Q: What does r²SCAN give for TiNi2 (#63) (+2% axial strain along [010] at fixed cross-section)?
A: The calculated energy gap is 0.00 eV.

Q: What does HSE06 give for SnB2TiO6 (R-3) (+0.8% biaxial strain in the (11-20) plane)?
A: The calculated energy gap is 3.23 eV.

Task: estimate the optB86b-vdW result for Sr3CoO6 (C2/m).
Answer: magnetic moment per atom 0.30 μB per atom

Task: estimate the PBEsol result for Mg2AlNbO6 (Fm-3m).
Answer: electron band mass 0.32 mₑ

Q: What does r²SCAN give for Sr4MgAsP7 (#8)?
A: The highest Γ-point phonon frequency of the simulation cell is 481.0 cm^-1 and the ΔE_mix vs. Cm Sr5AsP7 and Cm Mg5AsP7 is 4.595 meV per atom.

Q: What does r²SCAN give for RbBeCl3 (Cmc21) (+1.6% uniaxial strain along [001])?
A: The softest optical mode frequency at q = 0 (negative if unstable) is 43.15 cm^-1, the mean high-frequency relative permittivity is 2.432 and the isotropically averaged refractive index n(λ → ∞) is 1.560.

Task: estimate the HSE06 result for LiScCuAl (#216).
Answer: aggregate compressional wave velocity V_P 6.635 km/s, S-wave velocity of the polycrystalline material 4.159 km/s and Debye temperature from elastic constants 549.9 K

Q: What does PBEsol give for Ca2CuO2F2 (#139)?
A: The N(E) within ~0.2 eV of E_F is 0.106 states/eV per atom.

Q: What does r²SCAN give for Al2SnTe (#122)?
A: The atomic volume is 30.3 Å³ per atom.

Q: What does GFN1-xTB (tight binding) give for Ga3AlN4 (#160) (+1.6% uniaxial strain parallel to [11-20])?
A: The atomic volume is 12.9 Å³ per atom.

Task: estimate the PET-OMat-S (machine-learned potential) result for HfZr2TaN4 (P3m1).
Answer: elastic modulus C44 117.5 GPa, Poisson's ratio from the Hill-averaged bulk and shear moduli 0.265, aggregate compressional wave velocity V_P 6.538 km/s, S-wave velocity of the polycrystalline material 3.696 km/s and Debye temperature from elastic constants 540.5 K

Q: What does WC give for BaZn3Ga (#107) (remark: doubtful: it includes the strain energy of another functional's geometry)?
A: The ΔE_f is -0.24 eV/atom.

Task: estimate the revTPSS result for MoWS6 (C2/m).
Answer: N(E) within ~0.4 eV of E_F 0.588 states/eV per atom

Q: What does optB88-vdW give for In4SbBi3 (#215) (remark: without LO-TO splitting)?
A: The top zone-centre optical mode is 146 cm^-1.

Task: estimate the PBEsol result for TaV3WRu (Imm2).
Answer: calculated energy gap 0.00 eV

Q: What does r²SCAN give for SnSi3 (P-6m2) (+1% uniaxial strain along [0001])?
A: The softest optical mode frequency at q = 0 (negative if unstable) is 53.55 cm^-1, the direction-averaged lattice contribution to the thermal conductivity at 300 K is 43.95 W/(m·K), the lattice contribution to the thermal conductivity normal to the c axis at 300 K is 53.37 W/(m·K), the c-axis component of the lattice thermal conductivity tensor at 300 K is 25.14 W/(m·K) and the κ_l,avg (300 K, no isotope scattering) is 49.11 W/(m·K).

Q: What does PET-MAD-S 1.6 (machine-learned potential) give for CsKC8N6 (Cm)?
A: The Debye temperature from elastic constants is 183.3 K.

Task: estimate the MACE-MPA-0 (machine-learned potential) result for MnTiF6 (#225) (+1% uniaxial strain parallel to [111]).
Answer: strain-induced change in total energy 0.191 meV per atom and longitudinal stress in uniaxial tension (+) or compression (−) 0.376 GPa

Q: What does LAK give for AuPd (#141) (lattice parameters set to PtPd values) (remark: doubtful)?
A: The average v_F is 4.109 10⁵ m/s.

Task: estimate the r²SCAN result for Ta3In (P4/mmm) (+2.4% biaxial strain in the (100) plane).
Answer: N(E) within ~0.2 eV of E_F 0.551 states/eV per atom, average v_F 3.874 10⁵ m/s, strain-induced change in total energy 14.71 meV per atom and average in-plane normal stress (+ tensile, − compressive) 5.184 GPa

Q: What does PBEsol give for NaO (Cmce)?
A: The atomic volume is 12.9 Å³ per atom.
In experiments on NaO (P-62m), the volume is 12.40 Å³/atom (diffraction).

Q: What does PBEsol give for KAgCl2 (#115) (remark: without LO-TO splitting)?
A: The top zone-centre optical mode is 227 cm^-1.

Q: What does HSE06 give for Hg2SeTe (#122)?
A: The calculated energy gap is 0.00 eV.

Task: estimate the r2SCAN+rVV10 result for BaZrV2O8 (#164).
Answer: electron band mass 1.12 mₑ